DFT results

formula & symmetry & expt. & method & remark & result \\
\hline
InPtEu & Pnma & - & DFT-PBE & - & largest atomic magnetic moment 6.69 Bohr magnetons; saturation magnetisation μ_0M_s 0.00 T; abs((N_↑ − N_↓)/(N_↑ + N_↓)) at EF 0.0 %; energy of the lowest non-ferromagnetic order relative to the ferromagnetic state -1 meV per magnetic atom \\
FePO4 & Pna2_1 & FePO4 (Pnma): ordered moment 4.15 μB (for Fe, at 2 K, by neutron diffraction, on a powder) & DFT (r2SCAN) & - & largest atomic magnetic moment 3.76 Bohr magnetons; saturation magnetisation μ_0M_s 0.00 T; energy of the lowest non-ferromagnetic order relative to the ferromagnetic state -29 meV per magnetic atom \\
WGaGdO6 & P321 & - & r2SCAN+U & the magnetic order is undecided & largest atomic magnetic moment 6.84 Bohr magnetons; saturation magnetisation μ_0M_s 0.75 T; energy of the lowest non-ferromagnetic order relative to the ferromagnetic state 0.0 meV per magnetic atom \\
Cu2UKP2 & P-3m1 & - & DFT-PBE & - & largest atomic magnetic moment 1.92 Bohr magnetons; saturation magnetisation μ_0M_s 0.00 T; abs((N_↑ − N_↓)/(N_↑ + N_↓)) at EF 0.0 %; energy of the lowest non-ferromagnetic order relative to the ferromagnetic state -3 meV per magnetic atom \\
double perovskite CrFeBi2O6 & - & - & r2SCAN+U & - & largest atomic magnetic moment 3.93 Bohr magnetons; saturation magnetisation μ_0M_s 0.19 T; energy of the lowest non-ferromagnetic order relative to the ferromagnetic state -29 meV per magnetic atom \\
K2NiRuO6 & Fm-3m & - & r2SCAN+rVV10 & - & largest atomic magnetic moment 1.69 Bohr magnetons; saturation magnetisation μ_0M_s 0.00 T; energy of the lowest non-ferromagnetic order relative to the ferromagnetic state -96 meV per magnetic atom \\
Fe8Ti3Zr & P-4m2 & - & DFT (r2SCAN) & - & largest atomic magnetic moment 2.51 Bohr magnetons; saturation magnetisation μ_0M_s 0.97 T; abs((N_↑ − N_↓)/(N_↑ + N_↓)) at EF 6 % \\
Fe2Ni3LiO8 & R-3m & - & DFT (r2SCAN) & - & largest atomic magnetic moment 3.51 Bohr magnetons; saturation magnetisation μ_0M_s 0.00 T; energy of the lowest non-ferromagnetic order relative to the ferromagnetic state -106 meV per magnetic atom \\
Li2NiZrO4 & I-4m2 & - & DFT (r2SCAN) & - & largest atomic magnetic moment 1.58 Bohr magnetons; saturation magnetisation μ_0M_s 0.00 T; energy of the lowest non-ferromagnetic order relative to the ferromagnetic state -133 meV per magnetic atom \\
SnInCo3Ge & Cmmm & - & DFT (r2SCAN) & - & largest atomic magnetic moment 1.52 Bohr magnetons; saturation magnetisation μ_0M_s 0.00 T; abs((N_↑ − N_↓)/(N_↑ + N_↓)) at EF 0.0 %; energy of the lowest non-ferromagnetic order relative to the ferromagnetic state -5 meV per magnetic atom \\
Os5V3Si & P-6 & - & DFT (r2SCAN) & - & largest atomic magnetic moment 0.45 Bohr magnetons; saturation magnetisation μ_0M_s 0.07 T; abs((N_↑ − N_↓)/(N_↑ + N_↓)) at EF 2 %; energy of the lowest non-ferromagnetic order relative to the ferromagnetic state 7 meV per magnetic atom \\
Cr2LiO4 & Imma & - & r2SCAN+U & - & largest atomic magnetic moment 2.37 Bohr magnetons; saturation magnetisation μ_0M_s 0.00 T; energy of the lowest non-ferromagnetic order relative to the ferromagnetic state -8 meV per magnetic atom \\
Co2CaLi2N2 & Cmmm & - & DFT (r2SCAN) & - & largest atomic magnetic moment 1.42 Bohr magnetons; saturation magnetisation μ_0M_s 0.00 T; energy of the lowest non-ferromagnetic order relative to the ferromagnetic state -228 meV per magnetic atom \\
ZnEu2Na2O5 & P3m1 & - & DFT (r2SCAN) & the magnetic order is undecided & largest atomic magnetic moment 5.97 Bohr magnetons; saturation magnetisation μ_0M_s 1.00 T; energy of the lowest non-ferromagnetic order relative to the ferromagnetic state 0.0 meV per magnetic atom \\
CrCaN2 & R-3m & - & r2SCAN+rVV10 & the magnetic order is undecided & largest atomic magnetic moment 2.04 Bohr magnetons; saturation magnetisation μ_0M_s 0.54 T; abs((N_↑ − N_↓)/(N_↑ + N_↓)) at EF 100 %; energy of the lowest non-ferromagnetic order relative to the ferromagnetic state 2 meV per magnetic atom \\
Fe2BaO4 & Imm2 & Fe2BaO4 (Cmc21): ordered moment 4.58 μB (for Fe) & r2SCAN+U & - & largest atomic magnetic moment 3.65 Bohr magnetons; saturation magnetisation μ_0M_s 0.00 T; energy of the lowest non-ferromagnetic order relative to the ferromagnetic state -317 meV per magnetic atom \\
RbNiC2N2Cl & I4/mmm & - & DFT (r2SCAN) & - & largest atomic magnetic moment 1.61 Bohr magnetons; saturation magnetisation μ_0M_s 0.00 T; energy of the lowest non-ferromagnetic order relative to the ferromagnetic state -3 meV per magnetic atom \\
Co4Sb2O7 & P3m1 & - & r2SCAN+U & - & largest atomic magnetic moment 2.52 Bohr magnetons; saturation magnetisation μ_0M_s 0.00 T; energy of the lowest non-ferromagnetic order relative to the ferromagnetic state -34.9 meV per magnetic atom \\
FeZrF6 & C2/m & - & DFT (r2SCAN) & - & largest atomic magnetic moment 3.45 Bohr magnetons; saturation magnetisation μ_0M_s 0.00 T; energy of the lowest non-ferromagnetic order relative to the ferromagnetic state -2 meV per magnetic atom \\
VRh2RbTe6 & P-31m & - & r2SCAN+rVV10 & the magnetic order is undecided & largest atomic magnetic moment 1.89 Bohr magnetons; saturation magnetisation μ_0M_s 0.06 T; abs((N_↑ − N_↓)/(N_↑ + N_↓)) at EF 22 %; energy of the lowest non-ferromagnetic order relative to the ferromagnetic state 0.0 meV per magnetic atom \\
KCrCl3 & Pnma & - & DFT-PBE & - & largest atomic magnetic moment 3.38 Bohr magnetons; saturation magnetisation μ_0M_s 0.00 T; energy of the lowest non-ferromagnetic order relative to the ferromagnetic state -11 meV per magnetic atom \\
Fe2Rb3Cl9 & P-3m1 & - & r2SCAN+U+rVV10 & - & largest atomic magnetic moment 3.97 Bohr magnetons; saturation magnetisation μ_0M_s 0.00 T; energy of the lowest non-ferromagnetic order relative to the ferromagnetic state -77 meV per magnetic atom \\
NiN2H6Br2 & Imm2 & - & r2SCAN+rVV10 & - & largest atomic magnetic moment 1.49 Bohr magnetons; saturation magnetisation μ_0M_s 0.00 T; energy of the lowest non-ferromagnetic order relative to the ferromagnetic state -102 meV per magnetic atom \\
MnOF & Pmmn & - & r2SCAN+rVV10 & - & largest atomic magnetic moment 3.38 Bohr magnetons; saturation magnetisation μ_0M_s 0.00 T; abs((N_↑ − N_↓)/(N_↑ + N_↓)) at EF 0.0 %; energy of the lowest non-ferromagnetic order relative to the ferromagnetic state -1 meV per magnetic atom \\
Co2Cs5F12 & P4/m & - & r2SCAN+U & the magnetic order is undecided & largest atomic magnetic moment 3.14 Bohr magnetons; saturation magnetisation μ_0M_s 0.15 T; energy of the lowest non-ferromagnetic order relative to the ferromagnetic state 0.0 meV per magnetic atom \\
VCrCoO5 & C2/c & - & PBE+U & - & largest atomic magnetic moment 2.54 Bohr magnetons; saturation magnetisation μ_0M_s 0.00 T; energy of the lowest non-ferromagnetic order relative to the ferromagnetic state -12 meV per magnetic atom \\
PtFeRbF6 & F-43m & - & r2SCAN+U & - & largest atomic magnetic moment 3.99 Bohr magnetons; saturation magnetisation μ_0M_s 0.25 T; energy of the lowest non-ferromagnetic order relative to the ferromagnetic state 77 meV per magnetic atom \\
FeAsO4 & Cmcm & FeAsO4 (P21/c): ordered moment 4.01 μB (for Fe, 4.2 K, time-of-flight neutron powder diffraction) & r2SCAN+U & - & largest atomic magnetic moment 3.97 Bohr magnetons; saturation magnetisation μ_0M_s 0.00 T; energy of the lowest non-ferromagnetic order relative to the ferromagnetic state -26.9 meV per magnetic atom \\
Mn3CrO6 & Ia-3 & - & DFT (r2SCAN) & - & largest atomic magnetic moment 3.28 Bohr magnetons; saturation magnetisation μ_0M_s 0.00 T; energy of the lowest non-ferromagnetic order relative to the ferromagnetic state -15 meV per magnetic atom \\
LiCuMnF6 & P42nm & - & DFT (r2SCAN) & - & largest atomic magnetic moment 3.23 Bohr magnetons; saturation magnetisation μ_0M_s 0.00 T; energy of the lowest non-ferromagnetic order relative to the ferromagnetic state -6 meV per magnetic atom \\
Al3NiCs4O8 & P-4 & - & DFT (r2SCAN) & - & largest atomic magnetic moment 1.93 Bohr magnetons; saturation magnetisation μ_0M_s 0.00 T; energy of the lowest non-ferromagnetic order relative to the ferromagnetic state -5.5 meV per magnetic atom \\
Ag2Cs2F13 & C2 & - & DFT (r2SCAN) & - & largest atomic magnetic moment 0.79 Bohr magnetons; saturation magnetisation μ_0M_s 0.04 T; energy of the lowest non-ferromagnetic order relative to the ferromagnetic state 0.0 meV per magnetic atom \\